V2Mo (space group P-3m1, #164) was studied in PET-MAD-S 1.6 (machine-learned potential), where its polycrystalline shear modulus in the Voigt-Reuss-Hill approximation equals 57.35 GPa, its isotropic Young's modulus in the Voigt–Reuss–Hill (VRH) scheme equals 154.5 GPa, its C11 equals 231.4 GPa, its C12 equals 120.4 GPa, its C13 equals 142.7 GPa and its C33 equals 243.5 GPa. V3S2 (space group I4/mmm) was studied in r2SCAN+rVV10, where its unit cell dimension a equals 3.083 Å, its lattice constant c equals 15.36 Å, its crystal density equals 4.936 g/cc and its average distance from each atom to its closest neighbor equals 2.400 Å. Within CAM-B3LYP, Cs3KRb2Au3Br3 (space group Cm) (on the lattice of Cs3KRb2Au3Cl3) is found to have a theoretical energy gap of 5.88 eV. Within r2SCAN meta-GGA, Be2Zn5S4Se3 (space group R3m, #160) is found to have an average electron effective mass of 0.23 m_e. Within GGA-PBEsol, delafossite YCuO2 (space group R-3m) (+2% uniaxial strain along [11-20], other dimensions held) is found to have a ΔE vs. the undeformed cell of 3.451 meV per atom and a uniaxial tensile stress (negative in compression) of 3.616 GPa. Within r2SCAN meta-GGA, FePtNi (space group I4mm, #107) (+2.4% biaxial strain in the (110) plane, other dimensions held) is found to have an average distance from each atom to its closest neighbor of 2.574 Å, a smallest first-neighbour distance of iron of 2.524 Å and a longest Fe–neighbour distance in the first coordination sphere of 2.721 Å. NaMgP (space group P4/nmm, #129) was studied in HSE06 hybrid DFT, where its theoretical direct band gap equals 2.489 eV. Mg3Ir2RhGa3 (space group P-62m, #189) was studied in PET-OMAD-S (machine-learned potential), where its formation energy from the elements equals -0.47 eV/atom. 8H-ZnS (space group P63mc) was studied in HISS (remark: without LO-TO splitting), where its highest optical phonon frequency at Γ equals 356 cm^-1. In experiments on ZnS (F-43m), the highest zone-centre phonon is 276.9 cm⁻¹ (inelastic neutron scattering at room temperature). W4VN5 (space group P-6m2) was studied in GGA-PBEsol, where its crystal density equals 14.60 g/cc, its average distance from each atom to its closest neighbor equals 2.141 Å, its unit cell dimension a equals 2.824 Å, its lattice constant c equals 14.10 Å and its average of the 6 shortest interatomic distances from the V site equals 2.093 Å. LiScAlBiO6 (space group R3) (+1.5% uniaxial strain along [1-100]) was studied in r2SCAN meta-GGA, where its lowest ω_opt(Γ) (< 0 if imaginary) equals 171.7 cm^-1, its average electronic part of the relative permittivity equals 4.614 and its polarization-averaged long-wavelength refractive index equals 2.148. AlGa3Se6 (space group Cm) was studied in GGA-PBEsol, where its formation energy from the elements equals -0.61 eV/atom. NbSiAs (space group P4/nmm) (-2% biaxial strain in the (110) plane) was studied in GGA-PBEsol, where its volume per atom equals 15.3 Å³/atom. Experiment gives unstrained NbSiAs (P4/nmm) a volume of 16.04 Å³/atom (diffraction). Within HSE06 hybrid DFT, NaLiAu2Pb2Te4 (space group P2, #3) is found to have a unit cell dimension a of 7.799 Å, a unit-cell edge length b of 4.961 Å, a lattice constant c of 8.185 Å, a crystal density of 7.184 g/cc, an average distance from each atom to its closest neighbor of 2.795 Å and a conventional-cell β of 100.1 degrees. Within BLYP+D3(BJ), BeCd3S4 (space group P-43m, #215) (+0.5% biaxial strain in the (001) plane) is found to have a lowest ω_opt(Γ) (< 0 if imaginary) of 51.23 cm^-1, an average electronic part of the relative permittivity of 5.981, a polarization-averaged long-wavelength refractive index of 2.446 and a signed birefringence (n_ε − n_ω) of -0.009. ordered SnS1.75Se0.25 (space group R3m, #160) was studied in PET-OMat-S (machine-learned potential), where its lowest ω_opt(Γ) (< 0 if imaginary) equals 61.37 cm^-1, its lattice thermal conductivity at 300 K, averaged over x, y and z equals 4.748 W m⁻¹ K⁻¹, its lattice thermal conductivity perpendicular to the c axis at 300 K equals 4.614 W m⁻¹ K⁻¹, its κ_ph ∥ c at 300 K equals 5.018 W m⁻¹ K⁻¹ and its average κ_L at 300 K (isotopically pure) equals 4.819 W m⁻¹ K⁻¹.